Calculated properties

Within PET-MAD-S 1.6 (machine-learned potential), Ge1 Li3 Mg4 (space group R-3m, rhombohedral) is found to have a volume of 19.1 Å³ per atom.
Within DFT-HSE06, SnC2N2O2 (space group P-1) is found to have a calculated smallest direct gap of 4.636 eV.
D019 WIr$_3$ (+2.25% shear strain between [11-20] and [1-100]) was studied in DFT-r2SCAN, where its density of states within about 0.2 eV of the Fermi level equals 0.520 states/eV per atom, its energy relative to the unstrained cell equals 5.292 meV/atom and its shear stress equals 5.154 GPa.
Within MACE-MPA-0 (machine-learned potential), BiAlPAs (space group Pmm2) is found to have a volume of 27.4 Å³ per atom.
Within DFT-r2SCAN, aluminum orthotantalate (AlTaO$_4$) (space group Cmcm, orthorhombic) is found to have an elastic Debye temperature of 421.3 K.
Within MACE-MPA-0 (machine-learned potential), Sr3ZnO4 (space group Pm-3m) (remark: without LO-TO splitting) is found to have a top optical phonon of 338 cm⁻¹.
Nb1 O5 V1 (space group P4/nmm, tetragonal) was studied in HSE06+D3(BJ), where its calculated band gap equals 2.79 eV.
Pt5 Sn2 (space group P4/mmm, tetragonal) (+2% uniaxial strain along [110], other dimensions held) was studied in SG4, where its density of states within about 0.2 eV of the Fermi level equals 0.211 states/eV per atom, its energy relative to the unstrained cell equals 6.480 meV/atom and its uniaxial stress, positive in tension equals 5.772 GPa.
LaY2O4 (space group Cmcm) (+1.5% biaxial strain in the (001) plane, other dimensions held) was studied in DFT-HSE06, where its calculated band gap equals 0.00 eV.
Within SevenNet-0 (machine-learned potential), calcium dihydride (CaH$_2$) (space group Fm-3m, cubic) (started as fluorite) is found to have an energy relative to the rutile structure of -133.3 meV/atom.
ordered In$_{0.875}$Al$_{0.125}$Sb (space group Pmm2, orthorhombic) was studied in DFT-r2SCAN, where its density equals 6.806 g/cm³.
Within LAK, Pt1 Te4 Ti1 (space group P2/m, monoclinic) (at 1 GPa) is found to have a density of states within about 0.2 eV of the Fermi level of 0.482 states/eV per atom.
Within DFT-HSE06, MgZnHg4S2Se4 (space group Cm) (on the lattice of ZnCdHg4S2Se4) is found to have a calculated smallest direct gap of 0.971 eV.
Within DFT-HSE06, O3 Sn1 Ti1 (space group R-3c, rhombohedral) is found to have a volume of 11.9 Å³ per atom.
Hf2 O8 Ti1 Zr1 (space group Pmm2, orthorhombic) was studied in DFT-PBEsol, where its mean electron mass equals 1.25 electron masses.
Within Stillinger-Weber (force field), Cd3 Se4 Te1 Zn2 (space group R3m, rhombohedral) is found to have a bulk modulus of 58 GPa.
Within DFT-HSE06, α-gallium sesquioxide (space group R-3c, rhombohedral) (+4.5% shear strain between [11-20] and [1-100]) is found to have an onset of strong absorption (10 per μm) of 5.623 eV, a reflectance at 589 nm of 9.749 %, a refractive index at 589 nm of 1.908, an extinction coefficient at 589 nm of 0.000, a refractive index at 193 nm of 2.168 and an extinction coefficient at 193 nm of 0.246. Experiment gives Ga2O3 (R-3c) a refractive index of 2.01 (film, 269 nm, at 633 nm, spectroscopic ellipsometry).
Ag1 Zn5 (space group Cmmm, orthorhombic) (+1.2% biaxial strain in the (001) plane) was studied in DFT-r2SCAN, where its lattice constant a equals 3.916 Å, its lattice constant b equals 11.97 Å, its lattice constant c equals 3.794 Å, its density equals 8.120 g/cm³, its mean distance to the nearest neighbour equals 2.699 Å and its shortest distance from Zn to its first shell of neighbours equals 2.686 Å.
Ba1 Ir1 Na2 O4 (space group I-4m2, tetragonal) was studied in DFT-PBEsol, where its largest spin moment on one atom equals 1.522 μB.
Within BLYP, Mn1 Sb2 Yb1 (space group P4/nmm, tetragonal) (spins up-down-up-down) (remark: 4f moments left out) is found to have a density of states within about 0.4 eV of the Fermi level of 0.718 states/eV per atom and a largest spin moment on one atom of 3.430 μB. When Mn1 Sb2 Yb1 (orthorhombic Pnma) is measured, the ordered moment is 3.17 μB (single crystal, for Mn, single-crystal neutron diffraction).
Within PBEsol+D3(BJ), Ca1 Cl1 I1 (space group C2/m, monoclinic) is found to have a volume of 31.1 Å³ per atom.
Hf5C4O (space group R-3m) was studied in DFT-PBEsol (remark: without LO-TO splitting), where its top optical phonon equals 666 cm⁻¹.
Mo2 Se7 Sr3 (space group I4/mmm, tetragonal) was studied in DFT-PBEsol, where its volume equals 25.5 Å³ per atom.
Within DFT-HSE06, Ir4 Mn5 (space group I4/mmm, tetragonal) (at 3 GPa) (remark: not the ground state; doubtful: the cell isn't fully relaxed) is found to have a density of states within about 0.2 eV of the Fermi level of 0.691 states/eV per atom, a spin polarisation near the Fermi level of 1.99 % and a largest spin moment on one atom of 4.158 μB.